Formula & Space group & Case & Method & Remark & Result & experiment \\
\hline
Cu2O & Pn-3m & - & DFT-r2SCAN & - & shear modulus (Hill average) 7.34 GPa; Young's modulus (Hill average) 21.62 GPa; elastic constant C11 138.9 GPa; elastic constant C12 121.3 GPa; elastic constant C44 6.50 GPa & shear modulus = 10.35 GPa (Cu2O type, Hill average from single-crystal elastic constants, ultrasonic pulse), Young's modulus = 30.12 GPa, C11 = 121 GPa (cuprite, simple cubic, quoted earlier experiment), C12 = 105 GPa, C44 = 12.14 GPa (293 K, ultrasonic pulse echo) \\
ZrSn$_2$GeSi$_2$N$_8$ & #6 & under uniaxial strain of -3% in the [001] direction & DFT (LDA) & - & volume 13 Å³ per atom & - \\
Ga2AlP3 & P3m1 & +1.2% uniaxial strain along [1-100] & GW (G0W0 from PBE) & - & calculated smallest direct gap 2.647 eV & - \\
ZrCuPb2 & P4/nmm & +1.2% biaxial strain in the (001) plane & DFT-PBEsol & - & lattice constant a 4.363 Å; lattice constant c 9.000 Å; density 11.04 g/cm³; mean distance to the nearest neighbour 2.873 Å; shortest distance from Zr to its first shell of neighbours 2.998 Å; longest distance from Zr to its first shell of neighbours 3.275 Å & - \\
alpha-GeTe & R3m & - & PET-OMat-S (machine-learned potential) & without LO-TO splitting & top optical phonon 148 cm⁻¹ & highest zone-centre phonon = 122 cm⁻¹ (rhombohedral, A1 mode, Raman) \\
Ga$_2$AlSb$_3$ & #6 & - & DFT-r2SCAN & - & shortest distance from Sb to its first shell of neighbours 2.655 Å; longest distance from Sb to its first shell of neighbours 2.672 Å & - \\
SnBiF & P-6m2 & - & PET-MAD-S 1.6 (machine-learned potential) & - & energy of formation -0.7 eV per atom & - \\
RuNiAl$_4$ & #166 & - & DFT-r2SCAN & - & volume 16 Å³ per atom & - \\
Ca5Ni9As7 & P-6 & - & DFT-PBE & - & volume 17 Å³ per atom & - \\
ordered Sn$_{0.75}$Si$_{0.25}$ & #160 & - & DFT-PBE & - & volume 32 Å³ per atom & - \\
W$_2$Mo$_2$S$_7$Se & #8 & biaxial ε$_∥$ = -1.2%, (100) plane & PBE+D3(BJ) & - & hole mass (harmonic mean over directions) 0.768 m_e; energy relative to the unstrained cell 4.613 meV/atom; mean in-plane stress, positive in tension -3.551 GPa & - \\
Sn4GeS5Se5 & P3m1 & - & PET-OMat-S+D3(BJ) (machine-learned potential) & - & lowest optical phonon at the zone centre (negative if imaginary) 11.90 cm⁻¹ & - \\
GaAlNP & #25 & biaxial ε$_∥$ = -0.5%, (010) plane & DFT (LDA) & doubtful & density of states within about 0.2 eV of the Fermi level 0.040 states/eV per atom & - \\
Li2ClBr & P3m1 & +1% biaxial strain in the (0001) plane & DFT-PBEsol & - & energy relative to the unstrained cell 0.438 meV/atom; mean in-plane stress, positive in tension 0.310 GPa & - \\
LiBiSe2 & R-3m & - & PET-OMat-S (machine-learned potential) & - & energy of formation -0.7 eV per atom & - \\
SiO$_2$ & #9 & -4.5% uniaxial deformation along [100], cell otherwise fixed & PBE+D3 & - & mean electron mass 0.71 electron masses & SiO2 (amorphous): electron mass = 0.5 m_e (film, tunnelling effective mass, thermally grown thin oxide, Fowler-Nordheim tunnelling) \\
ordered Ga$_{0.5}$Al$_{0.5}$Te & - & isolated sheet & PBE0@PBE & - & calculated smallest direct gap 3.693 eV & - \\
RhCoAs & #62 & under uniaxial strain of +3.6% in the [010] direction & DFT-PBEsol & doubtful: it includes the strain energy of another functional's geometry & energy relative to the unstrained cell 14.97 meV/atom & - \\
HAlO2 & Pmn21 & - & DFT-r2SCAN & - & lowest optical phonon at the zone centre (negative if imaginary) 286.5 cm⁻¹; mean electronic relative permittivity 3.009; long-wavelength refractive index (mean over directions) 1.735 & HAlO2 (boehmite, Cmcm): refractive index = 1.65 (at 589 nm) \\
InGaN2 & P3m1 & - & DFT-PBEsol & - & volume 13 Å³ per atom & - \\
ScFeGe & #189 & - & DFT-PBE & - & lattice constant a 6.482 Å; lattice constant c 3.968 Å; density 5.985 g/cm³; mean distance to the nearest neighbour 2.583 Å; shortest distance from Ge to its first shell of neighbours 2.468 Å; longest distance from Ge to its first shell of neighbours 2.773 Å & a = 6.547 Å \\
CdMnSe$_2$ & #8 & biaxial ε$_∥$ = +0.8%, (010) plane & DFT-PBEsol & - & lattice constant a 7.231 Å; lattice constant b 4.175 Å; lattice constant c 6.896 Å; density 5.190 g/cm³; mean distance to the nearest neighbour 2.526 Å; shortest distance from Se to its first shell of neighbours 2.494 Å & - \\
PbSiP2 & P3m1 & +1.6% biaxial strain in the (0001) plane, other dimensions held & HSEsol & - & calculated smallest direct gap 1.385 eV & - \\
ordered Sn$_{0.5}$Ge$_{0.5}$ & #156 & biaxial ε$_∥$ = -2%, (0001) plane & PET-OMAD-S (machine-learned potential) & - & volume 28 Å³ per atom & - \\